DFT results

Task: estimate the LAK result for the Vac_{Sb} (q = 0) defect in double perovskite AlSr2SbO6 (40-atom host supercell).
Answer: largest local spin magnetic moment μ_spin 0.490 μB

Q: What does r²SCAN+rVV10 give for a σ-nickel pyrophosphate(010) slab (4.9 Å slab) (remark: not the ground state)?
A: The largest local spin magnetic moment μ_spin is 1.689 μB.

Q: What does PBEsol give for a Tl3Ho(111) slab (Pm-3m, No. 221) (5.4 Å slab)?
A: The largest local spin magnetic moment μ_spin is 3.382 μB.

Q: What does r²SCAN+rVV10 give for VBaF6 (R-3m, No. 166)?
A: The largest local spin magnetic moment μ_spin is 0.836 μB.

Q: What does PBEsol give for a rhombohedral holmium oxyfluoride(10-11) slab (9.7 Å slab)?
A: The largest local spin magnetic moment μ_spin is 3.862 μB.

Q: What does MS1 give for a neutral Al interstitial in CsH4AlO2F4 (C2/c) (24-atom cell) (remark: doubtful: differences from other cells or methods may come from unequal k-meshes, smearings or other settings)?
A: The largest local spin magnetic moment μ_spin is 0.199 μB.

Q: What does HSE06 give for the Sb_{Se} defect in LiH2SeI (Pmma, No. 51) (1/8 substitution) (remark: doubtful: the result may have an error that comes from the set-up or the analysis)?
A: The largest local spin magnetic moment μ_spin is 0.072 μB.

Task: estimate the r²SCAN result for the Se_{Sb} defect in Mg2BaSb2 (C2/c, No. 15) (1/16 substitution).
Answer: largest local spin magnetic moment μ_spin 0.018 μB

Task: estimate the HSE06 result for the Vac_{Ir} (q = 0) defect in IrK2O4 (C2/m, No. 12) (28-atom host supercell) (remark: doubtful: differences from other cells or methods may come from unequal k-meshes, smearings or other settings).
Answer: largest local spin magnetic moment μ_spin 0.950 μB

In the lab, CuWO4 (triclinic cuproscheelite, P-1) shows an ordered moment of 0.67 μB (for Cu).
Q: What does r²SCAN give for copper tungstate (P21/c, No. 14) (remark: not the ground state)?
A: The largest local spin magnetic moment μ_spin is 0.691 μB.

Task: estimate the r²SCAN+D3(BJ) result for Ga11TiIn6Sb18 (P1, No. 1).
Answer: largest local spin magnetic moment μ_spin 0.955 μB

Q: What does r²SCAN+rVV10 give for kieserite-type H2MnSeO5 (remark: not the ground state)?
A: The largest local spin magnetic moment μ_spin is 4.361 μB.

Task: estimate the HSE06 result for the W_{Ti} defect in ramsdellite titanium dioxide (Pnma, No. 62) (1/8 substitution) (remark: doubtful: differences from other cells or methods may come from unequal k-meshes, smearings or other settings).
Answer: largest local spin magnetic moment μ_spin 0.863 μB

Q: What does r²SCAN+rVV10 give for the Vac_{W} (q = 0) defect in tungsten tetrachloride (C2/m, No. 12) (40-atom host supercell) (remark: doubtful)?
A: The largest local spin magnetic moment μ_spin is 0.310 μB.

Q: What does r²SCAN give for the Sb_{V} defect in VCs2F6 (Fm-3m, No. 225) (1/4 substitution) (remark: doubtful: the run may have ended in a false, metastable or unconverged electronic or spin state)?
A: The largest local spin magnetic moment μ_spin is 1.118 μB.

Task: estimate the HSEsol result for InIr2O6 (P-31m, No. 162).
Answer: largest local spin magnetic moment μ_spin 0.761 μB